DFT results

tetragonal Cu₂ScAlS₄ (No. 121) was studied in r2SCAN meta-GGA, where its calculated density equals 3.477 g/cm^3, its average nearest-neighbor distance ⟨dNN⟩ equals 2.298 angstrom, its cell length a equals 5.491 angstrom, its lattice constant c equals 10.37 angstrom and its average nearest-neighbor distance at the 4-coordinate Sc site equals 2.464 angstrom.

NbRhSn (F-43m) was studied in r2SCAN meta-GGA, where its calculated density equals 8.914 g/cm^3, its average nearest-neighbor distance ⟨dNN⟩ equals 2.670 angstrom, its cell length a equals 6.165 angstrom and its average nearest-neighbor distance at the 4-coordinate Nb site equals 2.670 angstrom. In experiments on it, the density is 9.06 g/cm³ (AgAsMg type, powder, X-ray density) and a = 6.132 Å (diffraction).

Within DFT (PBEsol), NaMnSb (P4/nmm) (remark: not the ground state) is found to have a calculated density of 4.423 g/cm^3, an average nearest-neighbor distance ⟨dNN⟩ of 2.845 angstrom, a cell length a of 4.592 angstrom, a lattice constant c of 7.112 angstrom and an average nearest-neighbor distance at the 10-coordinate Na site of 3.263 angstrom. As measured, it has a density of 4.39 g/cm³ (Cu2Sb type, measured density) and a = 4.478, c = 7.557 Å (Cu2Sb type).

Within r2SCAN meta-GGA, monoclinic HfTaVC₂ (No. 5) is found to have a calculated density of 11.09 g/cm^3, an average nearest-neighbor distance ⟨dNN⟩ of 2.133 angstrom, a mean nearest-neighbour (NN) distance of vanadium for a coordination number of 4 of 2.101 angstrom and a mean nearest-neighbour (NN) distance of tantalum for a coordination number of 4 of 2.122 angstrom.

Ta5Ti3C4 (Cm) was studied in r2SCAN meta-GGA, where its calculated density equals 11.23 g/cm^3, its average nearest-neighbor distance ⟨dNN⟩ equals 2.160 angstrom, its cell length a equals 10.73 angstrom, its unit-cell edge length b equals 6.152 angstrom, its lattice constant c equals 4.916 angstrom and its conventional unit cell angle β equals 91.15 °.

monoclinic CoAgInSe₃ (No. 8) was studied in HSE06 hybrid DFT (remark: not the ground state), where its calculated density equals 5.465 g/cm^3, its average nearest-neighbor distance ⟨dNN⟩ equals 2.498 angstrom, its cell length a equals 13.91 angstrom, its unit-cell edge length b equals 4.176 angstrom, its lattice constant c equals 6.005 angstrom and its conventional unit cell angle β equals 115.4 °.

orthorhombic Li₂PbSSe₂ (No. 36) was studied in HSE06 hybrid DFT, where its calculated density equals 4.461 g/cm^3, its average nearest-neighbor distance ⟨dNN⟩ equals 2.523 angstrom, its cell length a equals 12.64 angstrom, its unit-cell edge length b equals 7.201 angstrom, its lattice constant c equals 6.724 angstrom and its average nearest-neighbor distance at the 4-coordinate Pb site equals 2.573 angstrom.

Within r2SCAN meta-GGA, rock-salt SrO (Fm-3m) (+1.5% uniaxial strain along [001]) is found to have a calculated density of 4.938 g/cm^3, an average nearest-neighbor distance ⟨dNN⟩ of 2.577 angstrom, a shortest bond length from Sr to its first coordination sphere of 2.577 angstrom, a distance from strontium to the furthest atom in its first coordination sphere of 2.624 angstrom and a mean strain normal to the load axis of -0.300 %. Experimentally, unstrained SrO (cubic, Fm-3m) has a density of 4.99 g/cm³ (single crystal, 300 K).

Within r2SCAN meta-GGA, monoclinic CdMgZn₃S₂Te₃ (No. 8) is found to have a calculated density of 4.856 g/cm^3, an average nearest-neighbor distance ⟨dNN⟩ of 2.464 angstrom, a cell length a of 13.96 angstrom, a unit-cell edge length b of 4.249 angstrom, a lattice constant c of 10.29 angstrom and a conventional unit cell angle β of 119.1 °.

Within r2SCAN meta-GGA, orthorhombic Sc₂S₃ (No. 71) is found to have a calculated density of 2.859 g/cm^3, an average nearest-neighbor distance ⟨dNN⟩ of 2.566 angstrom, a cell length a of 3.678 angstrom, a unit-cell edge length b of 5.131 angstrom, a lattice constant c of 11.45 angstrom and an average nearest-neighbor distance at the 4-coordinate S site of 2.578 angstrom. As measured, Sc2S3 (Fddd) has a density of 2.91 g/cm³.

rhombohedral Hf₂CS (No. 166) was studied in r2SCAN meta-GGA, where its calculated density equals 11.06 g/cm^3, its average nearest-neighbor distance ⟨dNN⟩ equals 2.386 angstrom, its cell length a equals 3.405 angstrom, its lattice constant c equals 17.99 angstrom and its average nearest-neighbor distance at the 6-coordinate S site equals 2.687 angstrom.

cubic ZrPdAuSn (No. 216) was studied in r2SCAN meta-GGA, where its calculated density equals 11.32 g/cm^3, its average nearest-neighbor distance ⟨dNN⟩ equals 2.902 angstrom, its cell length a equals 6.702 angstrom and its average nearest-neighbor distance at the 8-coordinate Au site equals 2.902 angstrom.

hexagonal Hf₃ZrTi₂N₆ (No. 187) was studied in r2SCAN meta-GGA, where its calculated density equals 10.13 g/cm^3, its average nearest-neighbor distance ⟨dNN⟩ equals 2.213 angstrom, its cell length a equals 3.087 angstrom, its lattice constant c equals 16.01 angstrom and its average nearest-neighbor distance at the 6-coordinate Ti site equals 2.186 angstrom.

triclinic MgBeSn₂P₂As₂ (No. 1) was studied in HSE06 hybrid DFT, where its calculated density equals 4.278 g/cm^3, its average nearest-neighbor distance ⟨dNN⟩ equals 2.347 angstrom, its cell length a equals 5.699 angstrom, its unit-cell edge length b equals 5.704 angstrom, its lattice constant c equals 7.009 angstrom and its mean nearest-neighbour (NN) distance of beryllium for a coordination number of 4 equals 2.252 angstrom.

Within r2SCAN meta-GGA, cubic Al₂ScZn (No. 216) is found to have a calculated density of 4.016 g/cm^3, an average nearest-neighbor distance ⟨dNN⟩ of 2.805 angstrom, a cell length a of 6.477 angstrom and an average nearest-neighbor distance at the 8-coordinate Al site of 2.805 angstrom.

Within r2SCAN meta-GGA, tetragonal LiAgGa₂Se₄ (No. 82) is found to have a calculated density of 4.907 g/cm^3, an average nearest-neighbor distance ⟨dNN⟩ of 2.463 angstrom, a cell length a of 5.950 angstrom, a lattice constant c of 10.90 angstrom, a mean nearest-neighbour (NN) distance of silver for a coordination number of 4 of 2.647 angstrom and a mean nearest-neighbour (NN) distance of lithium for a coordination number of 4 of 2.558 angstrom.